YLu3Co4 (Cm) | r2SCAN | volume per atom: 18.8 Å^3/atom
Mg7ZnO8 (Pmmm, orthorhombic) | PET-MAD-S 1.6 (machine-learned potential) | volume per atom: 9.3 Å^3/atom
ScBi2SbSe2Te4 (Pm, monoclinic) | r2SCAN+D3(BJ) | volume per atom: 31.5 Å^3/atom
Li2TlGaTe4 (I-4), +2% uniaxial strain along [001] | r2SCAN | volume per atom: 32.4 Å^3/atom
GaAlP2 (P3m1, trigonal) | GFN1-xTB (tight binding) | volume per atom: 21.9 Å^3/atom
indium monosulfide (InS) (Pnnm, orthorhombic) | r2SCAN | volume per atom: 24.9 Å^3/atom; vs experiment: volume = 23.29 Å³/atom (diffraction)
ZrVBr6 (P-31m, trigonal) | HSE06+D3(BJ) | volume per atom: 28.8 Å^3/atom
MoPd3 (I4/mmm, tetragonal) | r2SCAN | volume per atom: 14.8 Å^3/atom
GeSi2 (P-3m1, trigonal) | r2SCAN | volume per atom: 20.9 Å^3/atom
Sr2Ag2AsPO8 (Amm2, orthorhombic), uniaxial [010] strain of -1% | PBEsol | volume per atom: 14.3 Å^3/atom
titanium aluminide (TiAl) (P21/m, monoclinic) | MS-B86bl | volume per atom: 16.3 Å^3/atom
ScSnIO6 (P312, trigonal) | PBEsol | volume per atom: 14.1 Å^3/atom
Li2H6PtO6 (P-3, trigonal), (0001) plane strained biaxially by -1.5% | r2SCAN+D3(BJ) | volume per atom: 7.1 Å^3/atom
ZrIrPtZn (I-4m2, tetragonal) | HSE06 | volume per atom: 15.8 Å^3/atom
AgGaP2Se5S (P1) | rVV10 | volume per atom: 24.1 Å^3/atom
GaB2NAs2 (P3m1, trigonal) | PET-OMat-S (machine-learned potential) | volume per atom: 13.4 Å^3/atom
Sr2NbO4 (I4/mmm), -1% uniaxial strain along [110] | r2SCAN+SOC | volume per atom: 14.5 Å^3/atom
In3Sc2Os (P4/mmm, tetragonal) | r2SCAN+SOC | volume per atom: 22.1 Å^3/atom
CoAlCu (I4mm) | r2SCAN | volume per atom: 11.6 Å^3/atom
NbVB4 (Pmma, orthorhombic), superlattice with 2/2 periodicity | r2SCAN | volume per atom: 8.6 Å^3/atom
AgHg2AlTe4 (I-42m, tetragonal), P = 6 GPa | r2SCAN | volume per atom: 29.7 Å^3/atom
Ti3Al5 (Fmm2) | PBEsol | volume per atom: 16.1 Å^3/atom
YZnGa3 (I4mm, tetragonal) | PBEsol | volume per atom: 18.1 Å^3/atom
GaAlPBi (Pmm2) | r2SCAN | volume per atom: 25.7 Å^3/atom
LaAg2GaS4 (I-4, tetragonal) | r2SCAN+D3(BJ)-ATM | volume per atom: 24.8 Å^3/atom
TiMoPt2Al4 (Pmmm) | PET-OMAD-S (machine-learned potential) | volume per atom: 14.7 Å^3/atom
NbSi5C6 (P3m1) | PBEsol | volume per atom: 11.0 Å^3/atom
TiMo2Se6 (P3m1, trigonal), (0001) plane strained biaxially by -0.5% | rVV10 | volume per atom: 21.5 Å^3/atom
BaEu4Y (P4/mmm, tetragonal) | r2SCAN (remark: doubtful: it relaxed to a cell whose proportions differ from the given one's by over 8%) | volume per atom: 44.8 Å^3/atom
VWRhNi (Pmmm) | r2SCAN | volume per atom: 13.2 Å^3/atom
HfTi2ZrO8 (Imm2, orthorhombic) | MACE-MPA-0 (machine-learned potential) | volume per atom: 11.8 Å^3/atom
AgAlGeSe4 (I-4, tetragonal) | PBEsol | volume per atom: 24.4 Å^3/atom